DFT results

Formula	Symmetry	Case	Theory	Remark	Result	measured
ReO3-type O₃W	-	+1% biaxial strain in the (001) plane, other dimensions held	PET-OMAD-S (machine-learned potential)	-	lowest optical phonon at the zone centre (negative if imaginary) -244.5 cm⁻¹	-
BrNZr	-	nanosheet, -2% biaxial strain in its plane	HSE06@PBE	-	ionization potential 6.85 eV	-
BrISn	-	nanosheet	DFT (PBE)	doubtful	electron affinity 4.23 eV	-
Sb3GaP4	Cm	-	DFT (PBEsol)	doubtful	lattice constant a 13.46 Å	-
AlAuFeMn	No. 216	-	RPBE	doubtful: it includes the strain energy of another functional's geometry	formation energy -0.09 eV/atom	-
GeMgO₆SiZn	No. 146	-	DFT (PBE)	-	volume 9.7 Å³/atom	-
Hf₂N₃Nb	No. 139	-	DFT (PBEsol)	doubtful	density of states within about 0.2 eV of the Fermi level 0.364 states/eV per atom	-
BiIW	No. 187	-	rev-vdW-DF2	-	density of states within about 0.2 eV of the Fermi level 0.975 states/eV per atom	-
O₄SiTi	No. 65	-	DFT (PBE)	-	electron effective mass 0.83 m_e	-
MoReSe₄	No. 187	at 1 GPa	PBE+D3(BJ)	-	volume 19.0 Å³/atom	-
GeO₄Si	No. 69	at 4 GPa	DFT (r2SCAN)	-	longest distance from O to its first shell of neighbours 1.707 Å; change in volume -3.152 %	-
Ga₂InN₃	No. 156	+2% biaxial strain in the (0001) plane	GFN1-xTB (tight binding)	-	energy relative to the unstrained cell 5.995 meV/atom; mean in-plane stress, positive in tension 3.274 GPa	-
NbO₁₀Sb₂Ta	No. 6	-	GLLB-SC	-	electron effective mass 0.58 m_e	-
MgO₃Sn₂	-	nanosheet	DFT (PBE)	-	computed band gap 2.15 eV	-
AlIn₃P₄	No. 47	-	DFT-LDA	-	formation energy 0.10 eV/atom	-
BaGaSnH	P3m1	on the lattice of SrGaSnH	MACE-MPA-0 (machine-learned potential)	without LO-TO splitting	highest zone-center phonon 1144 cm-1	-
La₂SSe₂	No. 187	-1% biaxial strain in the (10-10) plane	DFT (r2SCAN)	-	volume 34.6 Å³/atom	-
InN₈Sc₃Y₄	No. 10	-	DFT (PBE)	doubtful: it includes the strain energy of another functional's geometry	formation energy -1.71 eV/atom	-
AlN₆Sc₅	No. 12	+1% uniaxial strain along [100]	DFT (PBE)	-	energy relative to the unstrained cell 1.168 meV/atom; uniaxial stress, positive in tension 3.371 GPa	-
NaMg14Nb	P-6m2	+3% biaxial strain in the (11-20) plane, other dimensions held	DFT (PBE)	-	density of states within about 0.4 eV of the Fermi level 0.561 states/eV per atom	-
Hf6CoBi2	P-62m	+3% biaxial strain in the (0001) plane	DFT (PBE)	-	density of states within about 0.2 eV of the Fermi level 0.679 states/eV per atom; energy relative to the unstrained cell 21.01 meV/atom; mean in-plane stress, positive in tension 4.439 GPa	-
2H delafossite CuInO₂	-	+2.4% shear strain between [11-20] and [0001]	PBE0	-	computed band gap 2.25 eV	-
FePd	No. 166	spins alternating (0001) planes	DFT (PBEsol)	-	volume 13.2 Å³/atom	-
Tl3AsO3	R3m	-	HSEsol	-	computed smallest direct gap 2.695 eV	-
KLaNb2O6	P4/mmm	-	SevenNet-l3i5 (machine-learned potential)	without LO-TO splitting	highest zone-center phonon 629 cm-1	-
HfZr2TiS8	P-4m2	-	DFT (PBEsol)	doubtful: it includes the strain energy of another functional's geometry	formation energy -1.29 eV/atom	-
MnFe3Ni4	I4/mmm	+1% uniaxial strain along [001]	MACE-MPA-0 (machine-learned potential)	-	volume 11.5 Å³/atom	-
CGe₂Pb₃	No. 156	-	PET-OMat-S (machine-learned potential)	-	formation energy 0.77 eV/atom	-
BiInSnTe₄	-	nanosheet, -0.75% biaxial strain in its plane	DFT-LDA	doubtful: the gap is so narrow that the bands may be inverted	hole mass (harmonic mean over directions) 0.228 m_e	-
Ga₂Sr	No. 191	-	PET-OMAD-S (machine-learned potential)	-	lowest optical phonon at the zone centre (negative if imaginary) 80.76 cm⁻¹	-
Se₇Te₅	No. 1	-1% biaxial strain in the (001) plane	DFT (PBEsol)	-	longest distance from Se to its first shell of neighbours 2.699 Å; strain normal to the (001) plane 1.526 %	-
bixbyite Ga₂O₃	-	-	DFT (PBEsol)	-	electron effective mass 0.23 m_e	Ga2O3 (beta, monoclinic, C2/m): electron mass 0.28 m_e